Within PBEsol, Ga1 S8 V4 (#216) is found to have a DOS within ~0.4 eV of E<sub>F</sub> of 0.536 states/eV per atom, a spin polarization near the Fermi level of 4.69 % and a maximum local spin moment of 1.026 μB. Experiment gives Ga1 S8 V4 (rhombohedral lacunar spinel, R3m) an ordered moment of 0.22 μB (for V, 1.5 K, powder neutron diffraction).

Within PBEsol, vanadia (#25) is found to have a DOS within ~0.4 eV of E<sub>F</sub> of 0.162 states/eV per atom.